DFT results

With DFT-r2SCAN, we obtain for cubic CaTl3 (space group Pm-3m) a calculated E_gap of 0.00 eV. Experiment gives CaTl3 (Pm-3m) a band gap of 0 eV (a metal, no gap).

Calculations on triclinic Cs5GdO3S (space group P1) with DFT-PBE yield a calculated E_gap of 1.70 eV.

With DFT-r2SCAN, we obtain for monoclinic Ba3PBr3 (space group P2/m) a calculated E_gap of 1.51 eV.

Calculations on rhombohedral AgSiAs (space group R3m) with DFT-HSE06 yield a calculated E_gap of 1.18 eV.

Calculations on anti-Ruddlesden–Popper Ca4Bi2O with DFT-HSE06 yield a calculated E_gap of 1.46 eV.

Calculations on rhombohedral CsYZnTe3 (space group R3m) with DFT-HSE06 yield a calculated E_gap of 1.86 eV.

With DFT-PBE, we obtain for rhombohedral TiNb3O6 (space group R-3) a calculated E_gap of 0.53 eV.

Calculations on hexagonal KNa2P (space group P63/mmc) with DFT-HSE06 yield a calculated E_gap of 0.76 eV.

With DFT-r2SCAN, we obtain for cubic NaTaF6 (space group Fm-3m) a calculated E_gap of 7.15 eV.

Calculations on alpha-HC(NH2)2SnI3 (space group Amm2) with GW (G0W0@HSE06) yield a calculated E_gap of 1.64 eV.

Calculations on monoclinic Na4P2S6 (space group C2/m) with DFT-HSE06 yield a calculated E_gap of 3.85 eV.

With r2SCANh, we obtain for monoclinic Ag3F8 (space group P21/c) a calculated E_gap of 2.01 eV.

Calculations on hexagonal Ni6BAs2 (space group P-62m) with DFT-r2SCAN yield a calculated E_gap of 0.00 eV.

Calculations on tetragonal FeSbO4 (space group I41/a) with r2SCAN+U yield a calculated E_gap of 2.42 eV.

Calculations on hexagonal LaBe2 (space group P6/mmm) with DFT-PBE yield a calculated E_gap of 0.00 eV.

With DFT-r2SCAN, we obtain for BaPtSi (space group P-6m2) a calculated E_gap of 0.00 eV.

Calculations on cubic KAt (space group Pm-3m) with DFT-HSE06 yield a calculated E_gap of 3.16 eV.

Calculations on LiTe (space group P63/mmc) with DFT-r2SCAN yield a calculated E_gap of 0.00 eV.

With DFT-PBEsol, we obtain for orthorhombic MgFeSiO4 (space group Imm2) a calculated E_gap of 0.50 eV.

Calculations on trigonal SiN (space group P-3m1) with DFT-r2SCAN yield a calculated E_gap of 1.93 eV.

With DFT-HSE06, we obtain for triclinic Y6PdI10 (space group P-1) a calculated E_gap of 0.75 eV.

Calculations on orthorhombic NbIBr3 (space group Immm) with DFT-HSE06 yield a calculated E_gap of 1.71 eV.

Calculations on Mg3Ni4O8 (space group R-3m) with DFT-r2SCAN yield a calculated E_gap of 1.01 eV.

Calculations on triclinic MoO3 (space group P1) (no spin) with r2SCAN+rVV10 yield a calculated E_gap of 1.02 eV. Measurements on MoO3 (orthorhombic layered, Pnma) find a band gap of 3.0 eV.